{"formula": "cubic PbTiO3", "sg": "Pm-3m", "xc": "PBE", "formation enthalpy [eV/atom]": -2.30, "lab value": "PbTiO3 (P4mm): formation enthalpy -1194 kJ/mol (298 K, Kubaschewski's thermochemical tables)"}
{"formula": "ReSSe", "case": "sheet, on the lattice of WSSe", "xc": "revPBE", "calculated bandgap energy [eV]": 0.00}
{"formula": "tetragonal Sr2IrPdO6", "sg": "I4/m", "case": "on the lattice of Sr2IrNiO6", "xc": "revTPSS", "magnetization M [μB per atom]": 0.18}
{"formula": "GeSiO4", "sg": "Cc", "case": "+1.6% biaxial strain in the (001) plane", "xc": "PBE", "remark": "doubtful", "mh* (harmonic average over directions) [m_e]": 3.485}
{"formula": "tetragonal InAlP2", "sg": "P-4m2", "xc": "PBEsol", "remark": "without LO-TO splitting", "highest optical phonon frequency at Γ [1/cm]": 422}
{"formula": "Li3AuO2", "sg": "R-3c", "xc": "MACE-MPA-0+D3(BJ) (machine-learned potential)", "formation enthalpy [eV/atom]": -1.41}
{"formula": "orthorhombic Cs2PbO3", "sg": "Cmc21", "case": "+1% uniaxial strain along [001]", "xc": "PBE", "strain energy [meV/atom]": 0.474, "uniaxial stress (tension positive) [GPa]": 0.722}
{"formula": "fluorite-type Al2Cu", "case": "-1.5% biaxial strain in the (001) plane", "xc": "PBE", "wavenumber of the lowest-lying optical phonon at the Brillouin zone centre (negative if imaginary) [1/cm]": 258.5}
{"formula": "trigonal GaBNP", "sg": "P3m1", "xc": "PET-MAD-S 1.6 (machine-learned potential)", "remark": "doubtful: it includes the strain energy of another functional's geometry", "formation enthalpy [eV/atom]": -0.34}
{"formula": "cubic InBi", "sg": "Pm-3m", "xc": "PET-OMat-S (machine-learned potential)", "formation enthalpy [eV/atom]": 0.09}
{"formula": "rhombohedral CeB3C3", "sg": "R3m", "case": "+3% biaxial strain in the (0001) plane, other dimensions held", "xc": "PBEsol", "remark": "doubtful", "density of states N(E) averaged over approximately EF ± 0.2 eV [states/eV per atom]": 0.627, "near-EF spin polarization [%]": 53.63, "largest local spin magnetic moment μ_spin [Bohr magnetons]": 0.361}
{"formula": "tetragonal Ta3NbC4", "sg": "I4/mmm", "case": "-0.75% uniaxial strain along [100]", "xc": "PBEsol", "V/N [Å³ per atom]": 10.9}
{"formula": "hexagonal VCrS4", "sg": "P-6m2", "xc": "rVV10", "magnetization M [μB per atom]": 0.14}
{"formula": "cubic Laves phase Au2Pb", "case": "+2% biaxial strain in the (001) plane, other dimensions held", "xc": "r2SCAN", "average in-plane stress (σxx + σyy)/2 (tensile > 0) [GPa]": 3.511}
{"formula": "rhombohedral VGe2Sb", "sg": "R3m", "xc": "rev-vdW-DF2", "density [g/cm^3]": 6.630, "mean nearest-neighbour distance [angstrom]": 2.595, "length of lattice vector a [angstrom]": 3.675, "c lattice constant [angstrom]": 20.43, "average of the 3 shortest interatomic distances from the Sb site [angstrom]": 2.714}
{"formula": "orthorhombic Fe3CoPt4Ni4", "sg": "Pmm2", "case": "+1% uniaxial strain along [100]", "xc": "PBEsol", "calculated bandgap energy [eV]": 0.00}